Simulation summary

## InGaAl2N4 (space group Pm), +2% biaxial strain in the (001) plane
GGA-PBE results
theoretical energy band gap: 1.51 eV

## Hf₅Si₃ (space group P6₃/mcm)
PBE+rVV10L results
theoretical energy band gap: 0.00 eV

## Ta₂O₅ (space group I4/mmm), pressure: 5 GPa
GGA-PBEsol results
ΔV/V0: -3.170 %

## Mg₆GaSn (space group P4/mmm)
SevenNet-0 (machine-learned potential) results
heat of formation: -0.10 eV/atom

## h-ScN (space group P63/mmc), -3% uniaxial strain along [0001], other dimensions held
PBEsol0 results
theoretical minimum direct band gap: 2.873 eV
measured: unstrained ScN (rock-salt, Fm-3m): smallest direct gap = 2.1 eV

## hcp Cd
DFT-LDA results
near-Fermi-level density of states (DOS, window half-width ≈ 0.2 eV): 0.230 states/eV per atom
average electron speed at the Fermi level: 13.92 10⁵ m/s

## rock-salt YSe (space group Fm3̄m)
GGA-PBEsol results
a: 5.684 angstrom
volumetric mass density: 6.072 g/cm³
average nearest-neighbour interatomic distance: 2.842 angstrom
measured: a = 5.75 Å (diffraction)

## YBaPI₂ (space group P6̄m2), pressure: 6 GPa
r²SCAN+rVV10 results
a: 4.384 angstrom
lattice parameter c: 11.10 angstrom
volumetric mass density: 4.595 g/cm³
average nearest-neighbour interatomic distance: 3.000 angstrom
Ba-site bond length averaged over the 6 nearest neighbours: 3.313 angstrom

## KCrAs₂S₇ (space group C2), (001)-plane biaxial strain: +2.4%, cell clamped out of plane
GGA-PBEsol results
magnetic moment: 0.27 μB per atom

## ordered PtSi₀.₅Ge₁.₅ (space group Cm)
GGA-PBEsol results
volumetric mass density: 9.039 g/cm³
average nearest-neighbour interatomic distance: 2.381 angstrom
a: 13.41 angstrom
lattice parameter b: 3.941 angstrom
lattice parameter c: 4.535 angstrom
lattice parameter β (conventional cell): 102.8 deg

## W₂Ru (space group P3̄m1)
LDA (VWN) results
near-Fermi-level density of states (DOS, window half-width ≈ 0.2 eV): 1.299 states/eV per atom
average electron speed at the Fermi level: 4.061 10⁵ m/s

## TiNbO₄ (space group I4̄m2), applied [100]–[001] shear of +3.38%
SCAN results
theoretical energy band gap: 0.00 eV

## Fe₃Co₂Ni₇ (space group Amm2)
DFT-LDA results
magnetic moment: 1.28 μB per atom

## ordered Hf₀.₅Ti₀.₅O₂ (space group P2₁)
r²SCAN results
remark: doubtful: it includes the strain energy of another functional's geometry
heat of formation: -3.58 eV/atom
measured: HfTiO4 (orthorhombic alpha-PbO2 type, disordered, Pbcn): formation enthalpy = -2034 kJ/mol, or -3.513 eV/atom (powder, 298 K, oxide-melt solution calorimetry with tabulated oxide enthalpies)

## SnReSe₄ (space group P2/m), pressure: 1.5 GPa
GGA-PBEsol results
magnetic moment: 0.00 μB per atom

## NaLiAg2In4S8 (space group C2), +1.5% biaxial strain in the (001) plane
PBEsol+D3(BJ) results
remark: doubtful: it includes the strain energy of another functional's geometry
strain energy per atom: 4.522 meV/atom

## CoMn (space group Pmmn)
optB88-vdW results
remark: doubtful: it includes the strain energy of another functional's geometry
heat of formation: 0.04 eV/atom

## NiAs-type MoN
GGA-PBEsol results
a: 2.829 angstrom
lattice parameter c: 5.633 angstrom
volumetric mass density: 9.354 g/cm³
average nearest-neighbour interatomic distance: 2.157 angstrom
measured: MoN (phase not stated): density = 9180 kg/m³, or 9.18 g/cm³

## PbSnSb₂ (space group R3m)
PBE+D3(BJ) results
a: 4.441 angstrom
lattice parameter c: 28.14 angstrom
volumetric mass density: 5.901 g/cm³
average nearest-neighbour interatomic distance: 2.863 angstrom
distance from lead to the closest atom in its first coordination shell: 2.962 angstrom
longest Pb bond length in the first coordination shell: 2.962 angstrom

## HfZr₂O₆ (space group Immm), pressure: 4 GPa
GGA-PBE results
remark: doubtful
reciprocal of the direction-averaged inverse hole effective mass: 0.715 m_e

## anatase HfO₂
WC results
mean atomic volume: 14.0 Å^3/atom
measured: HfO2 (P21/c): volume = 11.53 Å³/atom (diffraction)

## LaNbO₄ (space group Pmc2₁)
GGA-PBEsol results
volumetric mass density: 6.036 g/cm³
average nearest-neighbour interatomic distance: 2.033 angstrom
a: 5.434 angstrom
lattice parameter b: 5.518 angstrom
lattice parameter c: 5.428 angstrom
La-site bond length averaged over the 6 nearest neighbours: 2.468 angstrom
measured: LaNbO4 (monoclinic, C2/c): density = 5.906 g/cm³ (powder, X-ray density, XRD unit cell)

## ordered Cd₀.₂Mg₀.₈Se (space group I4̄m2)
SevenNet-0+D3(BJ) (machine-learned potential) results
mean atomic volume: 26.5 Å^3/atom

## CrNbN₂ (space group R3̄m)
DFT-LDA results
magnetic moment: 0.44 μB per atom

## HgGeSe₂ (space group Pmn2₁), +2.4% biaxial strain parallel to (001)
HSE results
remark: doubtful
theoretical energy band gap: 1.00 eV

## ordered Hf₀.₂Ti₀.₈Se₂ (space group P3̄m1)
r²SCAN+rVV10 results
theoretical energy band gap: 0.00 eV

## rhombohedral Al₄C₃ (space group R3̄m), +1.5% biaxial strain parallel to (0001)
GGA-PBEsol results
remark: without LO-TO splitting
highest phonon wavenumber at q = 0 (without LO–TO splitting): 860 cm⁻¹
measured: unstrained Al4C3 (R-3m): highest zone-centre phonon = 864.4 cm⁻¹ (powder, Raman)

## BaAg₂S₂ (space group P3̄m1), +3% biaxial strain parallel to (101̄0)
HSE06@PBE results
theoretical energy band gap: 1.81 eV

## AuMg₃ (space group P6̄m2)
GGA-PBEsol results
near-Fermi-level density of states (DOS, window half-width ≈ 0.2 eV): 0.347 states/eV per atom
average electron speed at the Fermi level: 8.699 10⁵ m/s

## KCaHfNbO₆ (space group F4̄3m)
GGA-PBEsol results
a: 8.061 angstrom
volumetric mass density: 5.663 g/cm³
average nearest-neighbour interatomic distance: 2.158 angstrom

## Al₃Co₄ (space group R3̄m), at the lattice parameters of Fe₃Co₄
GGA-PBE results
magnetic moment: 0.20 μB per atom

## ordered RuGe₀.₂₅Si₀.₇₅ (space group R3)
PET-MAD-S 1.6 (machine-learned potential) results
stiffness matrix element C44: 63.64 GPa
Voigt-Reuss-Hill Poisson ratio ν_VRH: 0.309
aggregate compressional wave velocity VP: 5.377 km/s
transverse wave speed cT in a polycrystalline solid: 2.827 km/s
elastic-constant Debye temperature TD: 396.1 K